{"formula": "Ca2Cu3PdGe2P2", "sg": "No. 5", "case": "biaxially strained by +1.6% in the (001) plane", "xc": "BEEF-vdW", "electronic DOS in a window of about ±0.2 eV centered on the Fermi energy [states/eV per atom]": 0.263}
{"formula": "NbCo4Al5", "sg": "No. 123", "xc": "PBEsol+DMFT", "largest long-lived d-shell local moment in the paramagnetic state [μ_B]": 0.200, "largest instantaneous d-shell magnetic moment [μ_B]": 1.715, "quasiparticle mass enhancement factor m*/mb": 1.361}
{"formula": "low-temperature orthorhombic La2NiO4", "lab value": "a = 5.45, b = 12.512, c = 5.527 Å (diffraction, on the paper's own axes); La2NiO4 (Fmmm): density 7.02 g/cm³ (powder, 298 K, from literature cell parameters, X-ray density)", "xc": "r²SCAN", "lattice parameter a [angstrom]": 5.467, "lattice constant b [angstrom]": 12.41, "c [angstrom]": 5.620, "density [g cm⁻³]": 6.976, "average distance from each atom to its closest neighbor [angstrom]": 2.148}
{"formula": "TiNi3Ge2", "sg": "No. 194", "xc": "OFR2", "remark": "doubtful: it includes the strain energy of another functional's geometry", "enthalpy of formation [eV per atom]": -0.44}
{"formula": "Cr2ZrTiN4", "sg": "No. 12", "case": "all spins aligned parallel", "xc": "LDA (VWN)", "electronic DOS in a window of about ±0.4 eV centered on the Fermi energy [states/eV per atom]": 0.425, "electron spin polarization in an energy window around EF [%]": -1.51, "maximum spin magnetic moment on a single atom [μ_B]": 1.954}
{"formula": "Pt2NiAl3", "sg": "No. 115", "xc": "LDA", "V/N [A^3/atom]": 16.0}
{"formula": "InSnS3", "sg": "No. 12", "xc": "HSE06+D3(BJ)", "calculated smallest direct gap [eV]": 1.711}
{"formula": "CCl3F3Ge", "sg": "C2/m", "case": "+2% uniaxial strain along [100]", "xc": "SevenNet-l3i5+D3(BJ) (machine-learned potential)", "V/N [A^3/atom]": 22.3}
{"formula": "VCr7", "sg": "No. 139", "case": "pressure: 6 GPa", "xc": "HSE", "electronic DOS in a window of about ±0.2 eV centered on the Fermi energy [states/eV per atom]": 0.422}
{"formula": "Nb7Cu", "sg": "No. 139", "xc": "PET-OMat-S (machine-learned potential)", "V/N [A^3/atom]": 17.7}
{"formula": "BaZn2Si", "sg": "No. 194", "xc": "PET-MAD-S 1.6 (machine-learned potential)", "remark": "without LO-TO splitting", "maximum zone-center phonon frequency (no LO-TO splitting) [cm^-1]": 246}
{"formula": "Mn4Co8Pb3Si", "sg": "No. 166", "xc": "GGA-PBEsol", "calculated bandgap energy [eV]": 0.00}
{"formula": "WZnAl2", "sg": "No. 119", "xc": "LDA", "V/N [A^3/atom]": 14.0}
{"formula": "silver indium telluride", "sg": "No. 38", "lab value": "AgInTe2 (I-42d): formation enthalpy -115.1 kJ/mol (powder, 298 K, solid-state EMF at 420-489 K)", "xc": "r²SCAN", "enthalpy of formation [eV per atom]": -0.31}
{"formula": "C19H14F6N2", "sg": "No. 2", "case": "pressure: 1 GPa", "lab value": "C19H14F6N2 (P-1) at ambient pressure: volume 10.38 Å³/atom (90 K, diffraction)", "xc": "HSE06+D3", "V/N [A^3/atom]": 9.4}
{"formula": "K3Li2Nb5O15", "sg": "No. 127", "case": "biaxially strained by -1.5% in the (110) plane", "lab value": "unstrained K3Li2Nb5O15 (P4bm): band gap 3.2 eV (298 K)", "xc": "r²SCAN", "calculated bandgap energy [eV]": 2.24}
{"formula": "titanium oxyfluoride", "sg": "No. 123", "xc": "GGA-PBEsol", "enthalpy of formation [eV per atom]": -3.24}
{"formula": "Si4AsN3O2", "sg": "No. 1", "case": "46% unlike-species pairs, P1 ordering", "xc": "MACE-MPA-0 (machine-learned potential)", "energy per atom referenced to the P1-ordered phase with 54% unlike pairs [meV per atom]": 0.000}
{"formula": "ZrNi2SiGe", "sg": "I4mm", "xc": "r²SCAN", "V/N [A^3/atom]": 14.1}
{"formula": "Na2Sc2As2O", "sg": "No. 139", "case": "+3.6% [001] uniaxial strain, lateral dimensions fixed", "xc": "GGA-PBEsol", "electronic DOS in a window of about ±0.2 eV centered on the Fermi energy [states/eV per atom]": 0.098, "elastic strain energy [meV per atom]": 5.182, "uniaxial tensile stress (negative in compression) [GPa]": 2.317}
{"formula": "Ba2Pd2SeS3", "sg": "No. 5", "xc": "HSE12", "remark": "doubtful: it includes the strain energy of another functional's geometry", "total energy with respect to the Pm-ordered phase [meV per atom]": -1.789}
{"formula": "FeCo3Al2", "sg": "No. 123", "case": "uniaxially strained by -0.5% along [001]", "xc": "WC", "calculated bandgap energy [eV]": 0.00}
{"formula": "HfSSe", "sg": "No. 186", "xc": "DD-RSH-CAM", "calculated smallest direct gap [eV]": 2.341}
{"formula": "NaNCO", "sg": "R3m", "lab value": "a = 3.576, c = 15.1 Å, density 1.937 g/cm³ (F5_1 type)", "xc": "GGA-PBEsol", "lattice parameter a [angstrom]": 3.608, "c [angstrom]": 15.10, "density [g cm⁻³]": 1.902, "average distance from each atom to its closest neighbor [angstrom]": 1.511}
{"formula": "Cs2RbAsF6", "sg": "Fm-3m", "case": "+2.4% biaxial strain in the (110) plane, other dimensions held", "xc": "HSE", "average distance from each atom to its closest neighbor [angstrom]": 2.394, "smallest first-neighbour distance of rubidium [angstrom]": 2.746, "longest Rb bond length in the first coordination shell [angstrom]": 2.792}
{"formula": "BaAl2TiO6", "sg": "No. 148", "xc": "GGA-PBEsol", "V/N [A^3/atom]": 13.3}
{"formula": "NaGaGeO4", "sg": "No. 82", "xc": "GGA-PBEsol", "electron effective mass m* [mₑ]": 0.41}
{"formula": "Sr2Ga2Bi", "sg": "No. 65", "xc": "r2SCAN+SOC", "electronic DOS in a window of about ±0.2 eV centered on the Fermi energy [states/eV per atom]": 0.495}
{"formula": "BaMgAgGa", "sg": "No. 160", "case": "uniaxially strained by +3.6% along [0001]", "xc": "GGA-PBEsol", "remark": "doubtful", "elastic strain energy [meV per atom]": 4.889}
{"formula": "KCr2F7", "sg": "Cmmm", "case": "on the lattice of KTi2F7", "xc": "GGA-PBEsol", "electronic DOS in a window of about ±0.2 eV centered on the Fermi energy [states/eV per atom]": 0.229, "electron spin polarization in an energy window around EF [%]": 100, "maximum spin magnetic moment on a single atom [μ_B]": 2.566}
{"formula": "InGa2TeSe2", "sg": "P3m1", "xc": "rev-vdW-DF2", "V/N [A^3/atom]": 28.4}
{"formula": "LaScO2Se", "sg": "No. 63", "case": "uniaxially strained by +1.2% along [100]", "xc": "r²SCAN", "calculated smallest direct gap [eV]": 2.644}